Simulation summary

compound; space group; case; theory; remark; result; measured
Ge7Si5; No. 1; Bi-for-Ge substitution (next to 3 Ge and 1 Si), 1 in 21; r²SCAN+rVV10; -; "calculated widest gap near the Fermi level 0.665 eV; calculated gap between filled and empty levels 0.000 eV"; -
In; -; (001) slab, about 12 Å thick, with Ag for the outermost In; DFT (PBE); -; work function 4.08 eV; -
Al4Cd; No. 166; -; SevenNet-0 (machine-learned potential); -; "shear modulus (Hill average) 12.34 GPa; Young's modulus (Hill average) 34.72 GPa; elastic constant C11 97.94 GPa; elastic constant C12 64.28 GPa; elastic constant C13 45.37 GPa; elastic constant C33 69.34 GPa"; -
Rh2TiW; No. 123; Mo-for-W substitution, 25% Mo; DFT (PBE); -; density of states within about 0.4 eV of the Fermi level 0.882 states/eV per atom; -
(11-20)-oriented ordered Cd0.5Zn0.5Te surface; No. 156; 6.6 Å film; DFT (PBE); -; ionization energy 5.43 eV; -
AuCoIn2; No. 65; -; DFT (PBEsol); doubtful; net moment 0.19 μB/atom; -
ordered Ge0.4Si0.6; No. 12; -; PET-MAD-S 1.6 (machine-learned potential); -; volume 21.1 Å³/atom; -
YF3; Pnma; -; r2SCAN meta-GGA; doubtful: it relaxed to a cell whose proportions differ from the given one's by over 8%; "calculated widest gap near the Fermi level 8.684 eV; calculated gap between filled and empty levels 8.684 eV"; -
CdGeI4; No. 6; -; PBE+D3(BJ); -; calculated smallest direct gap 2.222 eV; -
(010)-oriented ordered In0.5Al0.5P surface; No. 26; 13.8 Å film; rVV10; -; surface energy 0.79 J/m2; -
(11-20)-oriented ordered PbS0.5Se0.5 surface; No. 166; 4.2 Å film; HSE06 hybrid DFT; -; calculated smallest direct gap 2.493 eV; bulk PbS0.5Se0.5 (alloy, Fm-3m): band gap 0.33 eV (300 K)
(11-20)-oriented AsBeK4P surface; No. 160; 11.3 Å film; PET-MAD-S 1.6 (machine-learned potential); -; surface energy 0.35 J/m2; -